First-principles data

optB86b-vdW run on KAg2PS4 in I-42m finished: formation energy = -0.5 eV per atom
r²SCANh run on cubic Laves phase Al2Ca finished: cell parameter a = 7.990 Å; vs experiment: a = 8.06 Å (cF24)
revPBE run on BeAl2O4 (beryllium aluminate) in Pnma, No. 62 (remark: of the electrons alone, at long wavelengths) finished: refraction index = 1.78, optical birefringence = 0.00957; vs experiment: refractive index = 1.74 (chrysoberyl, mean of principal indices), size of the birefringence = 0.009 (chrysoberyl, single crystal, natural gem)
optB88-vdW run on MoI2 in Cmce finished: cell parameter a = 15.848 Å, unit-cell parameter b = 12.682 Å, lattice parameter c = 12.676 Å; vs experiment: a = 15.803, b = 12.562, c = 12.562 Å (diffraction, on the paper's own axes)
HSE06 run on V5Ge3 in I4/mcm, No. 140 finished: formation energy = -0.6 eV per atom; vs experiment: formation enthalpy = -331.8 kJ/mol (tetragonal, 298 K)
r²SCAN+rVV10 run on B1 potassium fluoride (remark: without LO-TO splitting) finished: maximum zone-center phonon frequency (no LO-TO splitting) = 204 1/cm; vs experiment: highest zone-centre phonon = 185.8 cm⁻¹
BLYP run on α-sodium metavanadate finished: calculated bandgap = 3.1 eV; vs experiment: band gap = 3.1 eV (powder, 295 K, diffuse reflectance)
an optimally tuned hybrid with spin-orbit coupling run on wurtzite-stannite Cu2CdGeS4 in Pmn21, on the r2SCAN structure finished: calculated direct band gap = 1.87 eV; vs experiment: band gap = 2.05 eV (orthorhombic)
optB86b-vdW run on AlLiSi2O6 in C2/c, No. 15 finished: bulk modulus K = 139 GPa; vs experiment: bulk modulus = 123.5 GPa (spodumene, single crystal, 298 K, adiabatic)
r2SCAN run on CsMnBr3 (cesium manganese bromide) in P6_3/mmc, No. 194 finished: orientation-averaged shear modulus G = 6.89 GPa, orientation-averaged Young's modulus = 17.9 GPa, effective isotropic Poisson ratio = 0.301, elastic tensor component C11 = 27.3 GPa, elastic tensor component C12 = 9.2 GPa, elastic tensor component C13 = 5.5 GPa
BEEF-vdW run on B2 CoAl in Pm-3m finished: Co spin magnetic moment ms = 0.00 Bohr magnetons
BEEF-vdW run on Ir2Nd in Fd-3m, No. 227 finished: volume = 19 Å³/atom; vs experiment: volume = 18.33 Å³/atom (diffraction)